Computed values

Al<sub>4</sub>In<sub>4</sub>Sb<sub>5</sub>As<sub>3</sub> (P3m1, no. 156) by PBE => lattice parameter a 4.411 Å, unit cell dimension c 29.14 Å
arsenic (Cmce, no. 64) by LDA => average DOS within approximately ±0.2 eV of the Fermi level 0.090 states/eV per atom
orthorhombic lanthanum scandate, (001) face, 8.5 Å film by PBEsol => electron affinity χ 2.15 eV
MgCdZnCuO4 (Pm) by PBEsol => magnetic moment per atom 0.12 μB/atom
Ru3Ni (Cmc21), (110) surface, 4.5 Å film by PBE => vacuum work function 4.82 eV
Sr<sub>2</sub>FeO<sub>3</sub>Cl (P4/nmm, no. 129) by PBEsol (remark: not the ground state) => largest local magnetic moment (spin contribution) 3.202 Bohr magnetons [expt.: ordered moment 3.93 μB (for Fe, at 4 K, by neutron diffraction, on a powder)]
ordered In<sub>0.4</sub>Ga<sub>0.6</sub>P (Cm, no. 8), Sn-for-P substitution (next to 4 Ga), 1 in 15 by PBE => lattice parameter a 7.035 Å, lattice parameter b 20.31 Å, unit cell dimension c 4.048 Å, average distance from the dopant site to its 4 nearest neighbors 2.613 Å, volumetric strain based on volume per atom 2.593 %
NiAl<sub>2</sub> (Immm, no. 71) by LDA (remark: doubtful: it includes the strain energy of another functional's geometry) => heat of formation -0.39 eV per atom
Hf<sub>2</sub>TiS<sub>6</sub> (C2/m, no. 12), 2D sheet, 2 layers by PET-MAD-S 1.6+D3(BJ) (machine-learned potential) => energy of cleavage 0.41 J/m2
PdZnAl<sub>4</sub> (I422, no. 97) by PBE => lattice parameter a 6.216 Å, unit cell dimension c 5.055 Å
TiCoNiSi<sub>6</sub> (P3m1, no. 156), neutral antisite Co on the Ni sublattice, 36-atom cell by PBEsol => average DOS within approximately ±0.4 eV of the Fermi level 0.296 states/eV per atom
Gd<sub>2</sub>ThFe<sub>9</sub> (R3m, no. 160) by PET-OMat-S (machine-learned potential) => V/N 15.4 Å³/atom
Cd<sub>2</sub>SbPS<sub>6</sub> (Cm, no. 8), 2D sheet, 2 layers by PBE+D3(BJ) (remark: doubtful) => electron affinity χ 4.66 eV
α-niobium subcarbide (Pnma, no. 62), (100) face, 21.7 Å film by RPBE => vacuum work function 3.12 eV
BaSrTiO<sub>4</sub> (I4mm, no. 107) by PBEsol => lattice parameter a 3.939 Å, unit cell dimension c 12.95 Å
beta-NiMn, (110) face, 6.2 Å film by vdW-DF-cx => average DOS within approximately ±0.2 eV of the Fermi level 0.798 states/eV per atom, degree of spin polarisation around E<sub>F</sub> -11.46 %, largest local magnetic moment (spin contribution) 3.740 Bohr magnetons